Calculated properties

CsCl-type TlBr (Pm-3m) / vdW-DF-cx (remark: without LO-TO splitting) / highest-frequency Γ mode without LO–TO splitting 46 1/cm; vs measured: zone-centre TO phonon 5.6 meV (CsCl type, 4 K)
rock salt MgS / r²SCAN+rVV10 (remark: without LO-TO splitting) / highest-frequency Γ mode without LO–TO splitting 244 1/cm; vs measured: highest zone-centre phonon 240 cm⁻¹ (infrared spectroscopy)
zircon-type VLuO4 (I41/amd) / PBEsol (remark: without LO-TO splitting) / highest-frequency Γ mode without LO–TO splitting 906 1/cm; vs measured: highest zone-centre phonon 900 cm⁻¹ (single crystal, polarized micro-Raman spectroscopy)
V2AlC MAX phase (P63/mmc) / optB86b-vdW (remark: without LO-TO splitting) / highest-frequency Γ mode without LO–TO splitting 706 1/cm
hcp Zn (P63/mmc) / vdW-DF2 (remark: it relaxed far from the starting structure; without LO-TO splitting) / highest-frequency Γ mode without LO–TO splitting 51 1/cm; vs measured: highest zone-centre phonon 4.57 THz (hcp, 80 K, Γ3+ mode)
Nb2CAs MAX phase / r²SCAN, harmonic (remark: without LO-TO splitting) / highest-frequency Γ mode without LO–TO splitting 597 1/cm
monoclinic MnBiO3 (C2/c) / MS2 (remark: without LO-TO splitting) / highest-frequency Γ mode without LO–TO splitting 598 1/cm; vs measured: highest zone-centre phonon 628 cm⁻¹ (monoclinic distorted perovskite, single crystal, 10 K, infrared reflectivity)
rock salt RbI (Fm-3m) / revTPSS (remark: without LO-TO splitting) / highest-frequency Γ mode without LO–TO splitting 66 1/cm; vs measured: RbI (Fm-3m): highest zone-centre phonon 76 cm⁻¹ (film, far-infrared transmission)
WAg2O4 (Pnn2) / vdW-DF3-opt2 (remark: without LO-TO splitting) / highest-frequency Γ mode without LO–TO splitting 850 1/cm; vs measured: WAg2O4 (Fd-3m): highest zone-centre phonon 912 cm⁻¹ (powder, micro-Raman)
cubic SrF2 / revPBE+D3 (remark: without LO-TO splitting) / highest-frequency Γ mode without LO–TO splitting 274 1/cm; vs measured: highest zone-centre phonon 383 cm⁻¹ (fluorite, 300 K)
3C-SiC (F-43m) / LDA (remark: without LO-TO splitting) / highest-frequency Γ mode without LO–TO splitting 798 1/cm; vs measured: highest zone-centre phonon 797.5 cm⁻¹ (3C (zinc blende), 292 K, FTIR reflectance)
w-AlN / PBEsol, harmonic, on the crystal relaxed again in that (remark: without LO-TO splitting) / highest-frequency Γ mode without LO–TO splitting 713 1/cm; vs measured: AlN (F-43m): highest zone-centre phonon 646 cm⁻¹ (film, infrared spectroscopic ellipsometry)
monoclinic WZnO4 / rVV10 (remark: without LO-TO splitting) / highest-frequency Γ mode without LO–TO splitting 857 1/cm; vs measured: highest zone-centre phonon 906.9 cm⁻¹ (wolframite, 298 K, highest Raman-active mode, Ag; infrared modes not listed, Raman spectroscopy)
zincochromite (Cr2ZnO4) / optB88-vdW (remark: without LO-TO splitting) / highest-frequency Γ mode without LO–TO splitting 657 1/cm; vs measured: highest zone-centre phonon 688 cm⁻¹ (cubic spinel, single crystal, 300 K, Raman scattering)
skutterudite CoAs3 (Im-3) / optB86b-vdW (remark: without LO-TO splitting) / highest-frequency Γ mode without LO–TO splitting 314 1/cm
rock-salt TmTe (Fm-3m), 4f electrons in the valence / r²SCAN+rVV10 (remark: without LO-TO splitting) / highest-frequency Γ mode without LO–TO splitting 134 1/cm; vs measured: zone-centre TO phonon 115 cm⁻¹ (IR reflectivity)
cubic Fe3O4 / optB86b-vdW (remark: without LO-TO splitting) / highest-frequency Γ mode without LO–TO splitting 618 1/cm; vs measured: highest zone-centre phonon 664.9 cm⁻¹ (inverse spinel, A1g Raman mode, Raman spectroscopy)
alpha-AlTi3C2 / r2SCAN (remark: without LO-TO splitting) / highest-frequency Γ mode without LO–TO splitting 673 1/cm; vs measured: highest zone-centre phonon 663.2 cm⁻¹ (Raman scattering)
RbClO3 (R3m) / PBE+D3 (remark: without LO-TO splitting) / highest-frequency Γ mode without LO–TO splitting 901 1/cm
tetragonal Na3SbS4 (P-421c) / LDA (remark: without LO-TO splitting) / highest-frequency Γ mode without LO–TO splitting 384 1/cm
zinc blende InSb (F-43m) / vdW-DF-cx (remark: without LO-TO splitting) / highest-frequency Γ mode without LO–TO splitting 172 1/cm; vs measured: highest zone-centre phonon 179.6 cm⁻¹ (zincblende, 300 K, polarized micro-Raman)
zinc blende CuCl / revPBE (remark: without LO-TO splitting) / highest-frequency Γ mode without LO–TO splitting 108 1/cm; vs measured: highest zone-centre phonon 166 cm⁻¹ (4.2 K, inelastic neutron scattering)
rock salt AgF / HSE06+D3 (remark: without LO-TO splitting) / highest-frequency Γ mode without LO–TO splitting 184 1/cm; vs measured: zone-centre TO phonon 5.1 THz (NaCl structure)
Be (P63/mmc) / OFR2 (remark: without LO-TO splitting) / highest-frequency Γ mode without LO–TO splitting 707 1/cm
gadolinium orthoferrite (FeGdO3) / optB86b-vdW (remark: without LO-TO splitting) / highest-frequency Γ mode without LO–TO splitting 559 1/cm; vs measured: highest zone-centre phonon 640.5 cm⁻¹ (powder, 80 K, Raman)
Si-I / PBE (remark: without LO-TO splitting) / highest-frequency Γ mode without LO–TO splitting 503 1/cm; vs measured: highest zone-centre phonon 520 cm⁻¹ (diamond cubic, single crystal, micro-Raman)
cubic BaF2 / optB86b-vdW (remark: without LO-TO splitting) / highest-frequency Γ mode without LO–TO splitting 243 1/cm; vs measured: highest zone-centre phonon 240.9 cm⁻¹ (fluorite, single crystal, 300 K, Raman spectroscopy)
rock salt CaSe / PET-MAD, harmonic, on a structure that the potential relaxed and DFT didn't (remark: without LO-TO splitting) / highest-frequency Γ mode without LO–TO splitting 178 1/cm; vs measured: highest zone-centre phonon 168 cm⁻¹ (single crystal, infrared reflection)
delafossite CuLaO2 (R-3m) / r²SCAN+D3 (remark: without LO-TO splitting) / highest-frequency Γ mode without LO–TO splitting 658 1/cm; vs measured: highest zone-centre phonon 652 cm⁻¹ (3-layer polytype, powder, Raman)
Nb3KO8 (Cmcm) / r²SCAN+D3 (remark: without LO-TO splitting) / highest-frequency Γ mode without LO–TO splitting 999 1/cm
scheelite-type MoSrO4 / vdW-DF-cx (remark: without LO-TO splitting) / highest-frequency Γ mode without LO–TO splitting 879 1/cm; vs measured: highest zone-centre phonon 887 cm⁻¹ (powder, Raman)
orthorhombic K3SbS4 / HSE06+D3 (remark: without LO-TO splitting) / highest-frequency Γ mode without LO–TO splitting 394 1/cm; vs measured: highest zone-centre phonon 390 cm⁻¹ (powder, Raman)